Calculated properties

ordered LiCl0.2Br0.8 (space group I4/mmm) | PBEsol+D3 (remark: without LO-TO splitting) | highest zone-center phonon: 373 cm⁻¹
CsMgBiH6 (space group P3m1) | DFT-PBEsol (remark: without LO-TO splitting) | highest zone-center phonon: 1585 cm⁻¹
ordered Ta0.25Nb0.75O2 (space group P2/m) | SevenNet-l3i5 (machine-learned potential) (remark: without LO-TO splitting) | highest zone-center phonon: 615 cm⁻¹
antifluorite dimagnesium plumbide, under uniaxial strain of -3% in the [001] direction | PW91 (remark: without LO-TO splitting) | highest zone-center phonon: 223 cm⁻¹
ordered InP0.5Sb0.5 (space group P-4m2), [100]–[001] shear strain: +2.4% | DFT-PBEsol (remark: without LO-TO splitting) | highest zone-center phonon: 277 cm⁻¹
ordered CdS0.625Se0.375 (space group P3m1) | DFT-r2SCAN (remark: without LO-TO splitting) | highest zone-center phonon: 292 cm⁻¹
GaAlAsSb (space group R3m), under uniaxial strain of -2% in the [0001] direction | PET-OMat-S (machine-learned potential) (remark: without LO-TO splitting) | highest zone-center phonon: 315 cm⁻¹
rock salt indium monophosphide | DFT-PBEsol (remark: without LO-TO splitting) | highest zone-center phonon: 172 cm⁻¹; vs experimental value: InP (F-43m): highest zone-centre phonon 304 cm⁻¹ (at room temperature, by Raman scattering, on a single crystal)
Mn2FeCo (space group P4/mmm) | MEAM (force field) (remark: without LO-TO splitting) | highest zone-center phonon: 239 cm⁻¹
GeSn2 (space group I-4m2) | DFT (LDA) (remark: without LO-TO splitting) | highest zone-center phonon: 226 cm⁻¹
TiPtSi (space group Pnma), +2% (010) biaxial strain | PET-MAD-S 1.6 (machine-learned potential) (remark: without LO-TO splitting) | highest zone-center phonon: 410 cm⁻¹
4H-carborundum | PBEsol+D3(BJ) (remark: without LO-TO splitting) | highest zone-center phonon: 925 cm⁻¹; vs experimental value: SiC (3-layer polytype, F-43m): highest zone-centre phonon 795 cm⁻¹ (Raman)
SnSO4 (tin(II) sulfate) (space group Pnma), under 6 GPa pressure | rVV10 (remark: without LO-TO splitting) | highest zone-center phonon: 1145 cm⁻¹
Bi3SbS6 (space group R-3m) | MACE-MPA-0+D3(BJ) (machine-learned potential) (remark: without LO-TO splitting) | highest zone-center phonon: 275 cm⁻¹
ordered Ga0.5Al0.5P (space group P-4m2), +0.5% (001) biaxial strain | MACE-MPA-0 (machine-learned potential) (remark: without LO-TO splitting) | highest zone-center phonon: 434 cm⁻¹
CoAg3 (space group P-6m2) | MACE-MPA-0 (machine-learned potential) (remark: without LO-TO splitting) | highest zone-center phonon: 182 cm⁻¹
Sr2TiBiO6 (space group P4/mmm) | SevenNet-0 (machine-learned potential) (remark: without LO-TO splitting) | highest zone-center phonon: 683 cm⁻¹
Li3As (trilithium arsenide) (space group P63/mmc) | DFT-PBEsol (remark: without LO-TO splitting) | highest zone-center phonon: 464 cm⁻¹
cubic potassium metaniobate, -2.25% biaxial strain parallel to (110), zero out-of-plane strain | DFT-PBE (remark: without LO-TO splitting) | highest zone-center phonon: 534 cm⁻¹; vs experimental value: unstrained KNbO3 (cubic, Pm-3m): highest zone-centre phonon 826 cm⁻¹ (710 K, LO3 mode, IR reflectance)
B3Al5N8 (space group Pm) | DFT-r2SCAN (remark: without LO-TO splitting) | highest zone-center phonon: 1009 cm⁻¹
AgInCuSn (space group Pm) | PET-MAD-S 1.6 (machine-learned potential) (remark: without LO-TO splitting) | highest zone-center phonon: 183 cm⁻¹
ordered Sc0.6Ga0.4N (space group I4/mmm), same cell size and shape as Sc3In2N5 | DFT-r2SCAN (remark: without LO-TO splitting) | highest zone-center phonon: 627 cm⁻¹
Na2MgSn (space group P63/mmc), +2% strain along [0001], no Poisson relaxation | DFT-PBEsol (remark: without LO-TO splitting) | highest zone-center phonon: 198 cm⁻¹
SnZrNb2O8 (space group Pmm2) | SevenNet-0 (machine-learned potential) (remark: without LO-TO splitting) | highest zone-center phonon: 640 cm⁻¹
SrIn2Ag (space group P4/mmm) | PET-OMat-S (machine-learned potential) (remark: without LO-TO splitting) | highest zone-center phonon: 126 cm⁻¹
WS2 (tungsten(IV) sulfide), 2D sheet, biaxially strained in plane by -1.5% | Stillinger-Weber (force field) (remark: without LO-TO splitting) | highest zone-center phonon: 486 cm⁻¹
ZnSiN2 (zinc silicon nitride) (space group R3m) | PBE+D3(BJ) (remark: without LO-TO splitting) | highest zone-center phonon: 1007 cm⁻¹
Rb2TaNbO6 (space group P4/mmm) | MACE-MPA-0 (machine-learned potential) (remark: without LO-TO splitting) | highest zone-center phonon: 766 cm⁻¹
YAl2N3 (space group Cmcm) | MACE-MPA-0 (machine-learned potential) (remark: without LO-TO splitting) | highest zone-center phonon: 726 cm⁻¹
CsCl-type cobalt monosilicide (space group Pm-3m), +1.2% (111) biaxial strain | DFT-PBE (remark: without LO-TO splitting) | highest zone-center phonon: 291 cm⁻¹; vs experimental value: unstrained CoSi (B20 cubic, P213): highest zone-centre phonon 423.4 cm⁻¹ (single crystal, 40 K, inelastic neutron scattering)
diamond (carbon) | PBE+D3(BJ) (remark: without LO-TO splitting) | highest zone-center phonon: 1306 cm⁻¹; vs experimental value: highest zone-centre phonon 1332 cm⁻¹ (diamond, single crystal, Raman)
cubic Laves phase Au2Pb | DFT-PBE (remark: without LO-TO splitting) | highest zone-center phonon: 165 cm⁻¹